DFT results

compound	space group	experiment	theory	remark	result
cubic zinc polonide	F-43m	volume 31.39 Å³/atom (diffraction)	HSE	-	volume 32.1 Å³ per atom
Y2Ge2O7	P21/c	-	HSE	-	calculated least direct gap 5.79 eV; calculated band gap with spin-orbit coupling 5.74 eV
rhombohedral WMnMg₂O₆	R3	-	r2SCAN+U with independent particles and r2SCAN+U's gap, at long wavelengths	-	long-wave birefringence by independent particles 0.053; long-wave refractive index by independent particles 2.14
orthorhombic Nb₅Ti	Cmmm	-	r²SCAN	-	phonon-limited resistivity at 300 K along the best direction in r2SCAN, with any correction for spin-orbit coupling 32.11 μΩ cm
(0001)-oriented hexagonal V₃GeC₂ surface	P6₃/mmc	-	r²SCAN	-	work function 5.02 eV
(201)-oriented tetragonal ThP₂S₆ surface	P4₂/m	-	r2SCAN+rVV10	perhaps lowered by a distortion	surface energy 0.41 J/m²
(212)-oriented tetragonal AuHf surface	P4/mmm	-	r²SCAN	-	surface energy 1.64 J/m²
CaCuSF	P4/nmm	-	HSE	-	energy of formation -2.22 eV per atom
InSnS3	P-31m	-	ensemble Monte Carlo (on r2SCAN's valleys corrected by HSE06)	with the atoms held under strain	mean velocity of electrons over their first 50 nm at 100 kV/cm 2.48 10⁷ cm/s; drift velocity of electrons at 100 kV/cm 1.11 10⁷ cm/s
orthorhombic Zn₂SrO₃	Cmc2₁	-	HSE	-	electronic permittivity 3.45; lowest optical vibration at Γ 86 cm⁻¹; highest vibration at Γ, with the longitudinal shift 579 cm⁻¹
Ta5W4	I4/mmm	-	r2SCAN+rVV10	-	energy of formation -0.09 eV per atom
GdRhTe	F-43m	-	r2SCAN, Reuss's bound at 300 K	-	Reuss bulk modulus at 300 K by r2SCAN 98.8 GPa